{"compound": "NaLaHfO4", "space_group": "P4/nmm", "method": "DFT (PBEsol)", "remark": "doubtful: the cell is unstable against strain in DFT", "elastic constant C11 [GPa]": 181.0, "elastic constant C12 [GPa]": 36.82, "elastic constant C13 [GPa]": 93.27, "elastic constant C33 [GPa]": 156.9, "elastic constant C44 [GPa]": -54.22}
{"compound": "TaNbRu4Ni2", "space_group": "I4/mmm", "method": "SevenNet-0 (machine-learned potential)", "lowest optical phonon at the zone centre (negative if imaginary) [cm⁻¹]": 39.54}
{"compound": "Zr2InAl", "space_group": "Cmmm", "method": "DFT (PBEsol)", "density of states within about 0.2 eV of the Fermi level [states/eV per atom]": 0.721, "mean Fermi velocity [10⁵ m/s]": 4.066, "shear modulus (Hill average) [GPa]": 54.14, "Young's modulus (Hill average) [GPa]": 139.2, "Drude plasma energy (mean over directions) [eV]": 4.825, "resistivity times mean free path, ρλ (mean over directions) [10⁻¹⁶ Ω m²]": 11.22}
{"compound": "BaRaPd2O6", "space_group": "P3m1", "method": "DFT (LDA)", "calculated band gap [eV]": 1.4}
{"compound": "Hf3ZrNi2Ga6", "space_group": "R3m", "method": "SevenNet-0 (machine-learned potential)", "bulk modulus [GPa]": 144}
{"compound": "Ag2SrS2", "space_group": "P-3m1, No. 164", "method": "PET-OMat-S (machine-learned potential)", "volume [Å³ per atom]": 23}
{"compound": "copper indium ditelluride (CuInTe2)", "space_group": "I-42d, No. 122", "system": "-1.5% isotropic strain within the (110) plane", "method": "hybrid DFT (HSE06)", "lowest optical phonon at the zone centre (negative if imaginary) [cm⁻¹]": 49.95}
{"compound": "GaAgSe2O8", "space_group": "C2/m, No. 12", "method": "PET-MAD-S 1.6 (machine-learned potential)", "bulk modulus [GPa]": 52}
{"compound": "MgSc4Zr", "space_group": "P4/mmm", "method": "DFT (r2SCAN)", "volume [Å³ per atom]": 24}
{"compound": "2H-germanium", "method": "DFT (PBEsol)", "lowest optical phonon at the zone centre (negative if imaginary) [cm⁻¹]": 50.81, "mean lattice thermal conductivity at 300 K [W/(m K)]": 41.01, "lattice thermal conductivity across the c axis at 300 K [W/(m K)]": 41.83, "lattice thermal conductivity along the c axis at 300 K [W/(m K)]": 39.35, "mean lattice thermal conductivity at 300 K with a single isotope of each element [W/(m K)]": 45.62, "experiment": "Ge (Fd-3m): thermal conductivity = 60 W/(m K) (300 K, handbook value), thermal conductivity = 60 W/(m K) (bulk); Ge (diamond, Fd-3m): thermal conductivity = 0.59 W/(cm K), or 59 W/(m K) (298 K)"}
{"compound": "wurtzite aluminium arsenide", "space_group": "P63mc, No. 186", "system": "pressurized to 3 GPa", "method": "DFT (r2SCAN)", "lattice constant a [Å]": 3.956, "lattice constant c [Å]": 6.509, "density [g/cm³]": 3.837, "mean distance to the nearest neighbour [Å]": 2.426, "shortest distance from As to its first shell of neighbours [Å]": 2.426, "longest distance from As to its first shell of neighbours [Å]": 2.435, "experiment": "AlAs (cubic, F-43m) at ambient pressure: density = 3.76 g/cm³ (300 K)"}
{"compound": "cubic perovskite MoBaO3", "space_group": "Pm-3m, No. 221", "method": "DFT (r2SCAN)", "volume [Å³ per atom]": 13}